First-principles data

Q: What does PBEsol give for CuAlSSe (P1) (P1 ordered phase, 58% dissimilar pairs) (remark: doubtful: it relaxed to a cell whose proportions differ from the given one's by over 8%)?
A: The mean atomic volume is 19.6 Å³/atom.

Q: What does MACE-MPA-0 (machine-learned potential) give for CdFeRh$_{4}$Al$_{2}$ (P4/mmm) (remark: without LO-TO splitting)?
A: The ω$_{max}$(Γ) is 296 cm-1.

Task: estimate the PBEsol result for Nb$_{8}$Mo$_{6}$FeNi (Fmmm) (under 9 GPa).
Answer: mean atomic volume 15.2 Å³/atom

Task: estimate the PET-MAD-S 1.6 (machine-learned potential) result for Sn$_{6}$Se$_{5}$Te (P$\bar{3}$m1).
Answer: formation energy per atom -0.39 eV per atom

Task: estimate the MVS result for Ag$_{2}$SbGaSe$_{4}$ (Aem2).
Answer: m$_{h}$* (harmonic average over directions) 0.849 m_0

Q: What does PET-MAD-S 1.6 (machine-learned potential) give for ordered In$_{0.5}$Al$_{1.5}$AsBi (P3m1)?
A: The G$_{VRH}$ is 25.80 GPa, the aggregate Young's modulus Y (VRH) is 66.42 GPa, the C$_{11}$ is 84.10 GPa, the C$_{12}$ is 35.36 GPa, the C$_{13}$ is 30.25 GPa and the C$_{33}$ is 109.6 GPa.

Task: estimate the LDA result for PdCu$_{2}$Ag (P4/mmm).
Answer: mean atomic volume 13.1 Å³/atom

Task: estimate the HSE06 result for WTa$_{2}$Al$_{8}$ (C2/m) (-3% uniaxial strain parallel to [001]).
Answer: calculated electronic band gap 0.00 eV

Q: What does MS-B86bl give for DyHgPb (F-43m)?
A: The formation energy per atom is -0.38 eV per atom.

Q: What does PBEsol+DMFT give for CoIrSb$_{2}$O$_{8}$ (P$\bar{1}$)?
A: The max. long-lived d moment (PM state) is 0.179 μ_B, the instantaneous d-shell moment (maximum over sites) is 1.269 μ_B and the quasiparticle mass renormalization is 1.081.

When unstrained PdSn (Pnma) is measured, the volume is 18.74 Å³/atom (diffraction).
Q: What does r²SCAN give for MnP-type PdSn (+1.6% uniaxial strain parallel to [010])?
A: The mean atomic volume is 19.6 Å³/atom.

Task: estimate the r²SCAN result for V2RuIrRh8 (C2/m) (+2.4% shear strain between [100] and [010]).
Answer: calculated electronic band gap 0.00 eV

Task: estimate the PET-OMAD-S (machine-learned potential) result for CdGePAs (P1).
Answer: formation energy per atom -0.07 eV per atom

Task: estimate the PBEsol result for GaAl3As2P2 (Pm).
Answer: mean atomic volume 21.6 Å³/atom

Q: What does LDA give for In$_{4}$BiAs$_{2}$Sb (P$\bar{4}$m2) (remark: doubtful: it includes the strain energy of another functional's geometry)?
A: The formation energy per atom is -0.09 eV per atom.

Q: What does PBEsol give for Cu$_{3}$CdO$_{4}$ (R$\bar{3}$m)?
A: The calculated electronic band gap is 0.00 eV.

Q: What does MGGAC give for ordered Mg$_{0.6}$Cd$_{0.4}$S$_{0.4}$Te$_{0.6}$ (Cm)?
A: The m$_{h}$* (harmonic average over directions) is 0.607 m_0.

Task: estimate the r2SCAN+rVV10 result for FeS$_{6}$F$_{2}$ (P$\bar{1}$) (ferromagnetic) (remark: doubtful).
Answer: m$_{h}$* (harmonic average over directions) 2.758 m_0

Measurements on unstrained YTaO4 (C2/c) find a band gap of 5.0 eV (transmittance).
Q: What does HSE06 give for YTaO$_{4}$ (Cmc2$_{1}$) (-3% uniaxial strain parallel to [001])?
A: The calculated direct gap E$_{g}$,dir is 5.298 eV.

Task: estimate the HSE06+D3(BJ) result for C$_{12}$H$_{4}$Br$_{4}$O$_{2}$ (P2$_{1}$/c) (under 2 GPa).
Answer: calculated electronic band gap 1.48 eV

Task: estimate the PBEsol result for MnAc$_{2}$O$_{4}$ (I4/mmm).
Answer: ρ$_{calc}$ 9.496 g cm⁻³, ⟨d$_{NN}$⟩ 2.219 Å, lattice parameter a 3.843 Å, lattice constant c 13.57 Å and average distance from the Mn site to its 4 nearest neighbors 1.921 Å

Task: estimate the r²SCAN result for LaCrRh6 (P4/mmm).
Answer: mean atomic volume 15.3 Å³/atom

Q: What does r²SCAN give for VPt$_{4}$Si$_{5}$ (P3m1) (+1.6% (0001) biaxial strain)?
A: The mean atomic volume is 16.5 Å³/atom.

Task: estimate the SevenNet-l3i5 (machine-learned potential) result for TaMoSi$_{3}$C$_{5}$ (R3m).
Answer: bulk modulus K 201 GPa

Q: What does LDA give for 2H-TaS$_{2}$ (+0.5% (0001) biaxial strain)?
A: The average DOS within approximately ±0.2 eV of the Fermi level is 0.786 states/eV per atom, the E$_{strain}$ is 0.727 meV per atom and the ⟨σ$_{∥}$⟩ (tension positive) is 1.390 GPa.

Task: estimate the PET-OMat-S (machine-learned potential) result for Rh$_{2}$Ni$_{3}$ (Immm) (-1.5% (001) biaxial strain).
Answer: mean atomic volume 12.0 Å³/atom

Task: estimate the PET-OMat-S (machine-learned potential) result for IrAl$_{8}$ (I4/mmm).
Answer: mean atomic volume 15.6 Å³/atom

Q: What does SevenNet-l3i5 (machine-learned potential) give for Zr$_{4}$O$_{2}$SbS (P$\bar{6}$m2) (remark: doubtful: it relaxed to a cell whose proportions differ from the given one's by over 8%)?
A: The formation energy per atom is -1.64 eV per atom.

Task: estimate the r2SCAN+D3(BJ) result for AlSe (P6$_{3}$mc).
Answer: mean atomic volume 24.9 Å³/atom

Measurements on unstrained Ta2Si (Al2Cu type, tetragonal, I4/mcm) find a = 6.157, c = 5.039 Å. Measurements on unstrained Ta2Si (tetragonal, I4/mcm) find a density of 13.54 g/cm³ (X-ray density).
Task: estimate the r²SCAN result for Ta$_{2}$Si (I4/mcm) (+0.8% uniaxial strain parallel to [110]).
Answer: lattice parameter a 6.191 Å, lattice constant c 5.032 Å, ρ$_{calc}$ 13.43 g cm⁻³, ⟨d$_{NN}$⟩ 2.596 Å, d$_{min}$(Si–first shell) 2.516 Å and maximum first-shell bond length around silicon 2.642 Å

Q: What does r2SCAN+rVV10 give for Cd$_{6}$Se$_{4}$TeS (C222) (remark: doubtful: it includes the strain energy of another functional's geometry)?
A: The formation energy per atom is -0.69 eV per atom.

Q: What does GW (G0W0 from r2SCAN) give for cubic CsPbBr3 (Pm-3m)?
A: The calculated direct gap E$_{g}$,dir is 2.866 eV.